Computed values

[r²SCAN+D3(BJ)] antifluorite Ca2Sn, ε_[001] = -1%, uniaxial: computed energy band gap = 0.9 eV [lab value: unstrained Ca2Sn (PbCl2 type, Pnma): band gap = 0.9 eV]
[PBEsol] RbBC (P63/mmc): computed energy band gap = 0.0 eV
[LDA] In5SnBi3Te (P1, no. 1): computed energy band gap = 0.0 eV
[r²SCAN] MgVRh2 (P4/mmm, no. 123): computed energy band gap = 0.0 eV
[WC] GaAl2P3 (P3m1, no. 156), -1.2% (0001) biaxial strain: computed energy band gap = 1.4 eV
[LAK] SrAgLaIn (P4mm, no. 99), keeping the SrMgLaIn lattice: computed energy band gap = 0.0 eV
[sX-LDA] AgPbBr3 (Pm, no. 6), +1.2% (001) biaxial strain: computed energy band gap = 3.2 eV
[DD-RSH-CAM] cubic perovskite CsMgCl3, at a pressure of 4 GPa: computed energy band gap = 7.7 eV [lab value: CsMgCl3 (P63/mmc) at ambient pressure: band gap = 8.5 eV]
[optB86b-vdW+SOC] VPdPt2 (P4/mmm, no. 123): computed energy band gap = 0.0 eV
[PBEsol] YScCu (I4mm): computed energy band gap = 0.0 eV
[HISS] Ga3Al2N4P (Cm): computed energy band gap = 1.9 eV
[TM] Ti2RhCuAl2 (P-6m2, no. 187): computed energy band gap = 0.0 eV
[HSE06] MgAgAl4 (C2/m), +1.6% biaxial strain in the (001) plane: computed energy band gap = 0.0 eV
[GLLB-SC] ordered In0.25Ga0.5Al0.25As (I-42m, no. 121): computed energy band gap = 1.1 eV
[HSE12s] CaZrIr2Al (I-4m2): computed energy band gap = 0.0 eV
[SOGGA11-X] EuMnSbF (Pmmn, no. 59), at a pressure of 4.5 GPa: computed energy band gap = 2.8 eV